Computed values

With hybrid DFT (HSE06), we obtain for LiCaH3 [Pm-3m] a theoretical E_gap of 2.19 eV.
Calculations on Li2BeH(NH2)3 [P1] with hybrid DFT (HSE06) yield a volume per atom of 8.1 Å^3/atom.
With DFT (r2SCAN), we obtain for Co12 Y1 [I4/mmm] a largest site-resolved magnetic moment of 1.97 μ_B, a spontaneous magnetization of 1.55 T, an absolute spin polarisation at the Fermi level of 63 % and a magnetic energy difference ΔE = E_other − EFM (lowest-energy other order) of 140 meV per magnetic atom.
With r2SCAN+U, we obtain for Co1 Mn2 O4 Zn1 [P4̄2m] a calculated density of 4.94 g/cm^3 and an energy above the convex hull of competing phases of 28 meV per atom.
Calculations on Br3 Rb1 Sc1 [P6₃/mmc] with r2SCAN+rVV10 yield a calculated density of 3.98 g/cm^3, an energy above the convex hull of competing phases of 9 meV per atom, a cohesive energy of 3.78 eV atom⁻¹ and a N(EF) of 0.13 per eV per atom.
Experiment gives MgMo2O7 (P21/c) a volume of 15.68 Å³/atom (diffraction). With DFT (r2SCAN), we obtain for MgMo₂O₇ (magnesium dimolybdate) [R3̄m] a volume per atom of 20.9 Å^3/atom.
Calculations on Bi4 Sn1 Te7 [P3m1] with r2SCAN+rVV10 yield a calculated density of 7.40 g/cm^3, an energy above the convex hull of competing phases of 10 meV per atom and a cohesive energy of 2.86 eV atom⁻¹.
With DFT-PBE, we obtain for Fe2 Ge2 Mg1 [I4/mmm] a volume per atom of 15.6 Å^3/atom.
With hybrid DFT (HSE06), we obtain for NaMn2CuAs2 [I41md] a theoretical direct band gap of 1.54 eV and a calculated density of 4.81 g/cm^3.
With hybrid DFT (HSE06), we obtain for F6 Hf1 Mg1 [P4₂/m] a theoretical E_gap of 9.42 eV.
Calculations on NH4WCl4 [C2] with r2SCAN+rVV10 yield a magnetic moment per atom of 0.20 Bohr magnetons per atom.
Calculations on Au1 Bi1 Br6 Cs2 [Fm3̄m] with hybrid DFT (HSE06) yield a theoretical direct band gap of 2.24 eV.